Computed values

* orthorhombic InS (space group Pnnm), (001) surface, 5.9 Å film: r²SCAN+D4 ionization energy 5.63 eV
* Al2InP3 (space group P3m1, trigonal), (11-20) face, slab thickness = 4.0 Å: HSE06@PBE ionization energy 6.29 eV
* B6C3SeS2, neutral Se_S in a sheet, cell size N_atoms = 36: vdW-DF2 (remark: doubtful) ionization energy 4.96 eV
* MoW3S8 (space group R3m), sheet, 2 layers: DFT (r2SCAN) (remark: doubtful) ionization energy 5.50 eV
* beta-MnO2 (space group P42/mnm), (001) surface, 5.7 Å film: DFT-PBEsol (remark: not the ground state) ionization energy 5.64 eV
* InSbSTe2 (space group R3m), sheet, 1 layer: HSEsol (remark: doubtful) ionization energy 5.76 eV
* AgLiF2 (space group Pmn21, orthorhombic), (100) face, slab thickness = 4.7 Å: DFT-PBE ionization energy 5.90 eV
* ordered Sn0.5Ge0.5Se (space group Cmc21, orthorhombic), (110) face, slab thickness = 4.2 Å: DFT (LDA) ionization energy 5.81 eV
* Si3GeSn2 (space group I-4m2), (100) surface, 8.3 Å film, hydrogen-capped: PBE0@PBE ionization energy 5.16 eV
* Y2TeO6 (space group R-3), (10-11) surface, 9.8 Å film: DFT-PBEsol ionization energy 6.01 eV
* ordered Sn0.5Ge0.5 (space group Pmma, orthorhombic), (001) face, 6.2 Å layer with hydrogen surface passivation: DFT-PBEsol ionization energy 4.92 eV
* ordered Sc0.5In0.5N (space group R-3m, rhombohedral), (11-20) face, slab thickness = 9.9 Å: DFT (r2SCAN) ionization energy 4.40 eV
* Cr2VO6 (space group P42/mnm, tetragonal), (001) face, slab thickness = 4.3 Å: rSCAN ionization energy 5.05 eV
* ordered Ga0.5Al0.5P (space group P3m1, trigonal), (11-20) face, slab thickness = 5.8 Å: HSE06@PBE ionization energy 6.20 eV
* beta-GaSe, sheet, 4 layers thick: PBE+D3(BJ) ionization energy 5.24 eV; vs observed: GaSe (phase not stated): ionisation energy = 5.4 eV
* β-Sn3N4 (space group P63/m), (0001) surface, 8.6 Å film: DFT (r2SCAN) ionization energy 5.92 eV; vs observed: Sn3N4 (Fd-3m): ionisation energy = 5.9 eV (film)
* zinc-blende CdSe (space group F-43m, cubic), (110) face, slab thickness = 13.1 Å: DFT (LDA) ionization energy 5.84 eV; vs observed: CdSe (wurtzite, P63mc): ionisation energy = 6.62 eV ((110) face, photothreshold)
* scheelite-type ZrGeO4, (001) face, slab thickness = 10.5 Å: DFT-PBE ionization energy 7.32 eV
* BCT-ZnO, (100) face, slab thickness = 5.5 Å: DFT-PBEsol ionization energy 5.45 eV; vs observed: ZnO (P63mc): ionisation energy = 7.92 eV
* Na4OBr2 (space group I4/mmm), (001) surface, 14.5 Å film: DFT (LDA) ionization energy 4.49 eV
* rock-salt BaO (space group Fm-3m, cubic), (001) face, slab thickness = 14.0 Å: rev-vdW-DF2 ionization energy 3.37 eV; vs observed: BaO (Fm-3m): ionisation energy = 5 eV (photoemission threshold)
* ScSbSe2Te, sheet: DFT (LDA) (remark: doubtful) ionization energy 4.76 eV
* CuPt-ordered In0.5Ga0.5As, (11-20) face, slab thickness = 8.4 Å: DFT-PBEsol ionization energy 4.98 eV
* Ga3NAs2 (space group Imm2), (100) surface, 5.7 Å film: DFT (r2SCAN) ionization energy 5.40 eV